Calculated properties

At the PBE level, NaCr2S4 in P2/m shows a density of states N(E) averaged over approximately EF ± 0.2 eV of 0.711 states/eV per atom, a spin polarization near EF of 97.77 % and a largest atomic spin magnetic moment of 2.477 μB.

At the PET-OMat-S+D3(BJ) (machine-learned potential) level, a sheet of ε-GaTe in P-6m2 (2 layers) shows a cleavage energy Ecl of 0.31 J/m2.

At the PET-OMAD-S (machine-learned potential) level, a neutral B interstitial in ordered Ti0.5Zr0.5N in P4/mmm (32-atom cell, from the pure elements) shows an E_form of 4.09 eV.

According to LAK, a slab model of the (001) surface of ScN (about 11 Å thick, with Y for the outermost Sc) has an E_vac − E_VBM of 2.50 eV.

According to PBEsol, TaNbW2S8 in Cmm2 has an E_f of -0.73 eV atom⁻¹.

According to MACE-MPA-0 (machine-learned potential), Pb4SSe3 in C2/m has a V/N of 29.5 Å^3/atom.

At the PBEsol level, a (010) slab of ordered W0.5Mo0.5 in Cmmm (6.7 Å film) shows a density of states N(E) averaged over approximately EF ± 0.2 eV of 0.891 states/eV per atom.

At the GFN1-xTB (tight binding) level, Si4Ge3C in P-43m shows a density of states N(E) averaged over approximately EF ± 0.4 eV of 0.168 states/eV per atom, a highest Γ-point phonon frequency of the simulation cell of 427.7 cm-1 and an energy of mixing ΔE_mix (reference states: SiC and SiGe, both in space group F-43m) of 138.3 meV per atom.

According to HSE06, dolomite CaMgC2O6 in R-3 has a calculated widest DOS gap near the Fermi level EF of 7.154 eV and a calculated electronic gap between occupied and empty levels of 7.154 eV.

According to PBEsol, rhombohedral NaNbO3 in R3c has a V/N of 11.9 Å^3/atom. Experimentally, it has a volume of 11.93 Å³/atom (84 K, diffraction).

According to PBE, a (010) film of ScInN2 (about 9 Å thick, with Y for the outermost Sc) has an electron affinity of 2.05 eV.

According to HSE06@PBE, a (100) slab of Mg3SSe2 in I-4m2 (6.2 Å film) has an electron affinity of 2.96 eV.

According to PBEsol, Ca3Hg3AsP2 in P-6 has an E_f of -0.63 eV atom⁻¹.

At the rev-vdW-DF2 level, TiMoS2Te2 in P-6m2 (remark: doubtful) shows a density of states N(E) averaged over approximately EF ± 0.4 eV of 0.588 states/eV per atom.

At the PBEsol level, Ag3Cu5O4 in Cm shows a calculated widest DOS gap near the Fermi level EF of 0.315 eV and a calculated electronic gap between occupied and empty levels of 0.315 eV.

According to Stillinger-Weber (force field), ordered CdSe0.75S0.25 in P-43m has a highest Γ-point phonon frequency of the simulation cell of 344.4 cm-1 and an energy of mixing ΔE_mix (reference states: CdSe and CdS, both in space group F-43m) of 3.546 meV per atom.